First-principles data

Within SevenNet-l3i5 (machine-learned potential), orthorhombic Bi₂TeO₆ [No. 41] (-0.75% biaxial strain in the (001) plane) is found to have an E_strained − E_unstrained of 1.046 meV/atom and an average in-plane stress (tensile positive) of -1.592 GPa. Within LDA, trigonal H₂Cd₂O₃ [No. 164] is found to have a compression modulus of 78 GPa. monoclinic C₁₂H₁₂S₄ [No. 14] (at 2 GPa) was studied in r2SCAN+D3(BJ) (remark: doubtful), where its effective mass of electrons equals 9.22 m₀. tetragonal cesium beryllium phosphide CsBe₄P₃ [No. 123] was studied in MACE-MPA-0 (machine-learned potential) (remark: without LO-TO splitting), where its top zone-centre optical mode equals 601 cm^-1. orthorhombic intermetallic W₂RuCo₅ [No. 38] (+3% uniaxial strain along [010]) was studied in PET-OMat-S (machine-learned potential), where its mean atomic volume equals 12 A^3/atom. monoclinic C₅H₄N₂O₂ [No. 11] (at 1 GPa) was studied in PET-OMAD-S+D3(BJ) (machine-learned potential), where its mean atomic volume equals 9 A^3/atom. In experiments on C5H4N2O2 (P21/m) at ambient pressure, the volume is 10.17 Å³/atom (293 K, diffraction). cubic intermetallic MgCa [No. 221] was studied in PBEsol, where its ΔHf equals -0.1 eV atom⁻¹. Within PBEsol, tetragonal BaPbHfNbO₆ [No. 131] is found to have a ΔE relative to the F4̄3m configuration of 3.469 meV/atom. PbGe2Si5 [Pmm2] (+2.4% uniaxial strain along [001]) was studied in PET-OMAD-S (machine-learned potential), where its E_strained − E_unstrained equals 2.888 meV/atom and its σ (uniaxial, tension positive) equals 1.773 GPa. monoclinic intermetallic Pd₃Co₂In₂ [No. 12] was studied in r2SCAN, where its density of states within about 0.2 eV of the Fermi energy equals 0.489 states/eV per atom, its spin polarization around the Fermi energy equals -34.81 % and its max. atomic spin moment ms equals 1.914 μ_B. trigonal Zn₂Cd₆S₇Se [No. 156] was studied in TASK, where its hole eff. mass (directional harmonic avg.) equals 0.601 m₀. orthorhombic C₂N₂Te [No. 64] was studied in r2SCAN+D3(BJ), where its absorption edge at α = 10 μm⁻¹ equals 4.217 eV, its R(589 nm) equals 10.47 %, its n(589 nm) equals 1.957, its absorption index k at 589 nm equals 0.000, its n(193 nm) equals 2.057 and its absorption index k at 193 nm equals 1.316. trigonal Al₅InSb₂As₄ [No. 156] was studied in revTPSS, where its ΔHf equals -0.3 eV atom⁻¹. LaSO [Cmce] was studied in vdW-DF, where its mean atomic volume equals 21 A^3/atom. In the lab, it shows a volume of 19.43 Å³/atom (diffraction). Rh7Sn3 [C2/m] (at 6 GPa) was studied in r2SCAN, where its longest Rh–X distance (X = first-shell neighbor) equals 2.897 angstrom and its volumetric change equals -2.659 %. monoclinic magnesium molybdenum oxide MgMoO₄ [No. 15] was studied in rVV10, where its effective mass of electrons equals 2.46 m₀. Within PET-MAD-S 1.6 (machine-learned potential), K4Mg4As2BiSb [I4mm] is found to have a mean atomic volume of 30 A^3/atom. triclinic C₉H₈INO₂S [No. 2] (at 3 GPa) was studied in PET-MAD-S 1.6+D3(BJ) (machine-learned potential) (remark: without LO-TO splitting), where its top zone-centre optical mode equals 3170 cm^-1. Within optPBE-vdW, rhombohedral ordered Zn₀.₅Cd₀.₅Se [No. 160] is found to have a calculated Eg^dir of 0.506 eV. Experimentally, Zn0.5Cd0.5Se (alloy, F-43m) has a band gap of 2.1 eV (experimental value quoted from Adachi's 2009 compilation). SiI3At [Pmn21] was studied in PET-MAD-S 1.6+D3(BJ) (machine-learned potential), where its lowest zone-centre optic mode frequency (negative when imaginary) equals 17.06 cm^-1. cubic intermetallic WZn₆ [No. 225] was studied in HSE06, where its ΔHf equals 0.1 eV atom⁻¹. trigonal Sr₆SbP₅ [No. 157] (on the lattice of Ca6SbP5) was studied in r2SCAN, where its effective mass of electrons equals 0.32 m₀. Within SevenNet-l3i5 (machine-learned potential), monoclinic manganese iron tin fluoride Mn₃FeSn₂F₁₂ [No. 5] is found to have a mean atomic volume of 16 A^3/atom. Nb2W2CN2 [C2] (C2 order) was studied in LDA, where its calculated band gap equals 0.0 eV.